Within r2SCAN, the (100) Zr₅CN₄ surface (C2/m, monoclinic) (18.7 Å thick layer) is found to have an E_vac − EF of 3.7 eV.
the (110) HfTaC₂ surface (P4/mmm, tetragonal) (6.8 Å thick layer) was studied in PBEsol, where its E_vac − EF equals 3.4 eV.
the (010) NiAgCu₄ surface (Cm, monoclinic) (3.7 Å thick layer) was studied in RPBE, where its E_vac − EF equals 4.3 eV.
Within r2SCAN, the (11-20) surface of Ga2CO (P3m1) (10.0 Å film) is found to have an E_vac − EF of 5.1 eV.
the (112̄0) hexagonal MoP surface (8.0 Å thick layer) was studied in r2SCAN, where its E_vac − EF equals 4.5 eV.
A (11-20) film of VSe (approximately 7 Å thick) was studied in r2SCAN (remark: not the ground state; doubtful), where its E_vac − EF equals 4.4 eV.
As measured, MnPS3 (layered MPS3 structure, C2/m) has a work function of 5.45 eV (few layers, 13 layers, (001) face, ARPES secondary electron cutoff). A sheet of MnPS₃ (C2/m, monoclinic) (1 layer thick) was studied in LDA (remark: not the ground state), where its E_vac − EF equals 5.3 eV.
Within AM05, the (101̄0) Mg₂Sc surface (P6₃/mmc, hexagonal) (5.5 Å thick layer) is found to have an E_vac − EF of 2.8 eV.